Calculated properties

compound  space group  functional  result  experiment
orthorhombic Mg₃Yb₂CaSi₃  Amm2  r2SCAN  theoretical energy gap 0.00 eV  -
orthorhombic PtCo₂  Immm  r2SCAN  formation energy from the elements -0.05 eV/atom  -
tetragonal CuKS  P4/nmm  HSE06  theoretical energy gap 1.71 eV  -
orthorhombic Mg₉CaO₁₀  Pmmm  r2SCAN  volume per atom 9.8 Å3/atom  -
LiLu2PS2  P-3m1  HSE06  theoretical energy gap 1.15 eV  -
cubic PtCs₂Cl₆  Fm-3m  PBE  volume per atom 33.0 Å3/atom  volume 29.35 Å³/atom (diffraction)
LiNi2RhO6  C2/m  r2SCAN  total magnetic moment per atom 0.00 Bohr magnetons per atom  -
CuW3Te2I3  P-1  r²SCAN+rVV10  total magnetic moment per atom 0.00 Bohr magnetons per atom  -
triclinic CoCs₃O₃I  P-1  r²SCAN+U+rVV10  ρ_calc 4.67 g/cc  -
RbInSe2  I-42d  r²SCANh  theoretical energy gap 2.36 eV  -
hexagonal HfLuS₂  P6₃/mmc  PBE  bulk modulus B_0 121 GPa  -
Li2PbMgO4  I-4m2  derived from r²SCAN and from AFQMC on cohesion (with the RPA's size correction)  AFQMC cohesive energy density 0.423 eV/Å³  -
orthorhombic Mn₄GeAs₃  Pmm2  r2SCAN  total magnetic moment per atom 1.74 Bohr magnetons per atom  -
cubic Mg₄P₂Po  Fd-3m  r²SCANh  volume per atom 25.3 Å3/atom  -
tetragonal FeCsP  P4/nmm  r2SCAN  ρ_calc 3.66 g/cc; signed distance to the hull of all other phases (positive above) -26 meV atom⁻¹; crystal binding energy relative to isolated atoms 3.34 eV/atom; DOS at the Fermi level 0.62 per eV per atom  -
tetragonal RhLiNa₂H₄  I4/mmm  PBE0  total magnetic moment per atom 0.00 Bohr magnetons per atom  -
Y2Co9Ni6Cu2  P63/mmc  r2SCAN  formation energy from the elements -0.11 eV/atom  -
monoclinic MnCoF₆  C2/c  r²SCAN+U  theoretical energy gap 1.41 eV  -
LuUCN  P4/mmm  PBEsol with Hubbard-I f levels  DFT+Hubbard-I bandgap, when zero or bounded by a 4f state 0.0 eV  -
orthorhombic ordered Rb₀.₅Li₀.₅F  Cmce  PBE  total magnetic moment per atom 0.00 Bohr magnetons per atom  -
monoclinic CoThH₄  P2₁/m  PBEsol+DMFT at 600 K with a fixed double counting, paramagnetic  theoretical paramagnetic-phase band gap from dynamical mean-field theory 0.0 eV; m*/m_band (DMFT) 1.4; Sommerfeld coefficient γ per formula unit from DMFT 6.9 mJ/(mol K²); largest DMFT instantaneous local moment m_inst along the spin quantisation axis 1.39 μB; largest long-lived local moment along one axis in paramagnetic DMFT 0.3 μB  -
Cs2NaInF6  Fm-3m  PBEsol  formation energy from the elements -2.76 eV/atom  -
orthorhombic VTl₃O₄  Pmn2₁  HSE06  theoretical lowest direct bandgap 3.58 eV  -
tetragonal AlKSe₂  I-42d  PBE  volume per atom 29.8 Å3/atom  -